| Formula | Symmetry | Case | Theory | Remark | Result | measured |
|---|---|---|---|---|---|---|
| Ge<sub>3</sub>Si<sub>2</sub>C<sub>3</sub> | P3m1 | neutral missing carbon atom (VC) (site 1 of 3), 32-atom cell, from the pure elements | DFT (PBEsol) | doubtful: it includes the strain energy of another functional's geometry | formation energy 0.33 eV | - |
| GaAlN2 | Pmn21 | (100) surface, 4.8 Å film | DFT (PBE) | - | ionization potential 5.45 eV | - |
| In2Ga2AlAs5 | Cm | (010) surface, 4.1 Å film | DFT-LDA | - | mean distance to the nearest neighbour 2.426 Å; distance between the film's outermost nuclei 2.828 Å; shortest distance between two atoms 2.385 Å | - |
| sodium zinc arsenide (NaZnAs) | P4/nmm | lead replacing zinc (PbZn), 1 in 8 | DFT (PBE) | doubtful | net spin moment of the cell 0.148 μB; largest spin moment on one atom 0.021 μB | - |
| CuPt-ordered InAlP2 | R3m | - | HSE06 hybrid DFT | - | calculated band gap 2.12 eV | Al0.5In0.5P (alloy, F-43m): smallest direct gap 2.69 eV (film, 5 K) |
| silica | - | (110) thin film, about 9 Å thick, with Se for the outermost O | RPBE | doubtful | density of states within about 0.2 eV of the Fermi level 0.133 states/eV per atom | - |
| (11-20) CdSnPAs surface | R3m | 4.2 Å film | DFT (PBEsol) | - | ionization potential 5.41 eV | - |
| HfO2 | Pca21 | (100) surface, 7.8 Å film | DFT (PBEsol) | - | electron affinity 3.11 eV | HfO2 (phase not stated): electron affinity 2.7 eV |
| α-silicon nitride | - | germanium replacing nitrogen (GeN) (site 2 of 4), 1 in 16 | PBE+D3(BJ) | - | calculated widest gap near the Fermi level 1.458 eV; calculated gap between filled and empty levels 0.000 eV | undoped Si3N4 (P31c): optical gap 5.6 eV (powder, diffuse reflectance edge) |
| orthorhombic ruthenium diboride | - | nitrogen replacing boron (NB), 1 in 16 | DFT (PBEsol) | - | substitution energy 1.25 eV | - |
| (100) In<sub>2</sub>AlAs<sub>2</sub>Sb surface | Imm2 | 4.4 Å film | HSE06+D3(BJ) | - | ionization potential 5.53 eV | - |
| (001) yttrium niobate surface | P2/c | 7.9 Å film | DFT (PBEsol) | - | mean distance to the nearest neighbour 1.933 Å; distance between the film's outermost nuclei 7.204 Å; shortest distance between two atoms 1.832 Å | - |